First-principles data

monoclinic W5Mo7 [P2/m, No. 10]
functional: EAM (force field)
average volume per atom: 15.8 Å^3/atom

RhAgNiAl5 [P3m1], at 6 GPa
functional: DFT-r2SCAN
average volume per atom: 14.5 Å^3/atom

tetragonal Ti2TaNbCu2Al10 [I4/mmm, No. 139]
functional: GAM
average volume per atom: 15.3 Å^3/atom

tetragonal Sc4Mn4PbSi3 [I4mm, No. 107], ferromagnetically ordered
functional: DFT-HSE06
remark: doubtful
average volume per atom: 18.9 Å^3/atom

triclinic C7H6FN3O4S2 [P1, No. 1], biaxial ε_∥ = -1.2%, (001) plane
functional: rVV10
remark: doubtful: the cell isn't fully relaxed
average volume per atom: 10.9 Å^3/atom

Cu2Te2Se [C2/m]
functional: BEEF-vdW
average volume per atom: 23.3 Å^3/atom

tetragonal V8Cd [I4/mmm, No. 139]
functional: PET-MAD-S 1.6 (machine-learned potential)
average volume per atom: 14.3 Å^3/atom

orthorhombic BaPrAlO4 [Cmcm, No. 63]
functional: DFT-r2SCAN
average volume per atom: 13.3 Å^3/atom

Cd4ZnSe5 [I-4]
functional: DFT-PBEsol
average volume per atom: 26.9 Å^3/atom

In2GaAlO6 [Cm], -0.5% biaxial strain in the (010) plane
functional: DFT-r2SCAN
average volume per atom: 11.5 Å^3/atom

tetragonal Au5Zn3 [P4/mmm, No. 123]
functional: HISS
average volume per atom: 16.2 Å^3/atom

orthorhombic ordered InP0.2Sb0.8 [Cmmm, No. 65], under 2 GPa
functional: DFT-PBEsol
average volume per atom: 24.7 Å^3/atom

trigonal CoCu [P-3m1, No. 164]
functional: DFT-r2SCAN
average volume per atom: 11.3 Å^3/atom

rhombohedral Zr2VNi3 [R-3m, No. 166]
functional: DFT-r2SCAN
average volume per atom: 14.5 Å^3/atom

orthorhombic MgCd3Nb4Bi4 [Amm2, No. 38]
functional: DFT-PBEsol
average volume per atom: 22.5 Å^3/atom

monoclinic PS2 [C2/m, No. 12]
functional: r²SCAN+D3(BJ)
average volume per atom: 19.0 Å^3/atom

Pb2ZnTcO6 [I4/m]
functional: MACE-MPA-0 (machine-learned potential)
average volume per atom: 13.0 Å^3/atom

triclinic C28H26Pb2 [P-1, No. 2]
functional: r²SCAN+D3(BJ)
average volume per atom: 10.4 Å^3/atom

rhombohedral Fe3Cu2 [R-3m, No. 166]
functional: EAM (force field)
remark: not the ground state
average volume per atom: 11.9 Å^3/atom

MgAg2TeSe4 [Imma]
functional: DFT-r2SCAN
average volume per atom: 22.4 Å^3/atom

tetragonal Ti5Mo3 [P4/mmm, No. 123]
functional: SevenNet-0 (machine-learned potential)
average volume per atom: 16.0 Å^3/atom

cubic RbHgBr3 [Pm-3m, No. 221]
functional: LAK
average volume per atom: 36.0 Å^3/atom

C14 TiCr2 [P63/mmc], -1% biaxial strain in the (0001) plane
functional: HISS
average volume per atom: 12.7 Å^3/atom
experimental value: unstrained TiCr2 (P63/mmc): volume = 14.05 Å³/atom (diffraction)

orthorhombic VPd3 [Fmmm, No. 69]
functional: PET-OMat-S (machine-learned potential)
average volume per atom: 14.6 Å^3/atom
experimental value: VPd3 (I4/mmm): volume = 14.34 Å³/atom (diffraction)